Calculated properties

1. orthorhombic ordered Mg0.5Zn0.5O (Pmn21): rigid-ion Morse (force field) energy relative to the Pmc21 ordering 0.202 meV atom⁻¹
2. cubic barium metatitanate (Pm-3m): AM05 m_e* 0.56 m_e; vs measured: BaTiO3 (phase not stated): electron mass = 10 m_e (smallest effective mass, slightly oxygen-deficient)
3. rhombohedral Al2NP (R3m), -0.5% [1-100] uniaxial strain: DFT-r2SCAN lowest Γ-point phonon frequency excluding acoustic modes (imaginary reported as negative) 161.6 cm^-1
4. tetragonal SrAgNiAs2 (I-4m2): DFT-PBE (remark: without LO-TO splitting) maximum zone-center phonon frequency (no LO-TO splitting) 206 cm^-1
5. orthorhombic TaVRe (Imma): DFT-PBE density of states within about 0.2 eV of the Fermi energy 0.886 states/eV per atom
6. cuprite (red copper oxide): rigid-ion Morse (force field) c11 105.8 GPa, c12 113.9 GPa, c44 19.64 GPa; vs measured: C11 = 126.1 GPa (cuprite, 293 K), C12 = 105 GPa (cuprite, simple cubic, quoted earlier experiment), C44 = 12.14 GPa (293 K, ultrasonic pulse echo)
7. orthorhombic NaLi2S3 (Amm2): DFT (LDA) enthalpy of formation -1.04 eV atom⁻¹
8. orthorhombic InAlAsBi (Pmm2): DFT-PBEsol average volume per atom 29.8 Å3/atom
9. hexagonal Ti3Bi (P63/mmc): WC (remark: doubtful: it includes the strain energy of another functional's geometry) enthalpy of formation -0.12 eV atom⁻¹
10. tetragonal Ba3HfTi2O9 (P4mm), -3% strain along the [001] axis, no transverse cell relaxation: r2SCAN+rVV10 hole effective mass m_h* harmonically averaged over directions 1.255 m_e, strain energy per atom 14.05 meV atom⁻¹, stress along the uniaxial loading direction (positive for tension) -11.92 GPa
11. SnGe (R3m): GFN1-xTB (tight binding) average volume per atom 28.7 Å3/atom
12. monoclinic PbGe3Se2Te2 (C2/m): MACE-MPA-0 (machine-learned potential) Voigt–Reuss–Hill shear modulus 22.38 GPa, Hill-averaged Young's modulus 55.84 GPa, Poisson's ratio (Voigt–Reuss–Hill average) 0.247, polycrystalline longitudinal sound velocity 3.209 km/s, polycrystalline shear wave velocity 1.859 km/s, θ_D^el 205.1 K
13. rhombohedral SnSi4CGe4 (R3m), external pressure of 3 GPa: DFT (LDA) lattice parameter a 3.760 angstrom, lattice parameter c 46.95 angstrom, volumetric mass density 4.624 g cm⁻³, mean nearest-neighbour distance 2.242 angstrom
14. monoclinic CdZnCl2Br2 (Cm), ε_biax = +1% in the (100) plane: HSE06@PBE computed min. direct gap 4.446 eV
15. wurtzite-derived β-copper(I) gallium oxide: DFT-PBEsol bulk modulus B_0 99 GPa; vs measured: CuGaO2 (delafossite, R-3m): bulk modulus = 202 GPa (powder)
16. orthorhombic KNbO3 (potassium metaniobate) (Amm2), -1% [100] uniaxial strain: DFT (LDA) strain energy per atom 1.525 meV atom⁻¹, stress along the uniaxial loading direction (positive for tension) -3.881 GPa
17. rhombohedral ordered Cd0.5Mg0.5S (R3m): GLLB-SC computed energy band gap 3.50 eV
18. hexagonal TaN (tantalum(III) nitride) (P63/mmc), ε_biax = -3% in the (0001) plane: DFT-r2SCAN out-of-plane strain normal to (0001) 1.121 %
19. GaSb (gallium(III) antimonide): DFT (LDA) (remark: without LO-TO splitting) maximum zone-center phonon frequency (no LO-TO splitting) 228 cm^-1; vs measured: highest zone-centre phonon = 226 cm⁻¹ (by Raman scattering, on a bulk sample)
20. rhombohedral ordered In0.5Al0.5N (R3m), -0.8% [0001] uniaxial strain: revTPSS average volume per atom 13.0 Å3/atom
21. cubic Al3Au (Pm-3m): EAM (force field) average volume per atom 16.8 Å3/atom
22. orthorhombic InAlPAs (Pmm2): PW91 computed energy band gap 0.89 eV
23. 4H-zinc monosulfide, starting from the P63mc structure: DFT-PBEsol computed min. direct gap 2.122 eV; vs measured: band gap = 3.85 eV (4H)
24. tetragonal Sr2BiAsO6 (I4/m), ε_biax = -3% in the (001) plane: DFT-PBE average volume per atom 13.6 Å3/atom
25. WMoO6, sheet, -2.4% uniaxial strain along a shortest lattice vector: DFT-r2SCAN (remark: doubtful) ionization energy 8.62 eV
26. tetragonal LaNi2B2C (lanthanum nickel borocarbide) (I4/mmm): rSCAN average volume per atom 11.6 Å3/atom
27. FePI (Pmn21): DFT-r2SCAN (remark: doubtful) m_e* 1.96 m_e
28. Y2HfGeO7 (Cm), at 7.5 GPa: DFT-r2SCAN computed min. direct gap 3.142 eV
29. cubic SrTiO3 (Pm-3m): DFT-r2SCAN Voigt–Reuss–Hill shear modulus 122.8 GPa, Hill-averaged Young's modulus 303.3 GPa, c11 356.7 GPa, c12 108.4 GPa, c44 121.8 GPa; vs measured: shear modulus = 116.8 GPa, Young's modulus = 267 GPa, C11 = 318.1 GPa (single crystal, 293 K, ultrasonic), C12 = 104 GPa (cubic perovskite, resonant ultrasound spectroscopy), C44 = 123.6 GPa (single crystal, 293 K, ultrasonic)
30. SrHfSi3O9 (P-6c2): DFT-PBEsol enthalpy of formation -3.14 eV atom⁻¹
31. trigonal Cs2PtC2 (P-3m1): DFT (LDA) lowest Γ-point phonon frequency excluding acoustic modes (imaginary reported as negative) 30.26 cm^-1
32. fergusonite lanthanum orthoniobate, +3% biaxial strain in (001), no Poisson relaxation: optB88-vdW strain energy per atom 15.50 meV atom⁻¹, avg. in-plane stress (+ = tension) 5.423 GPa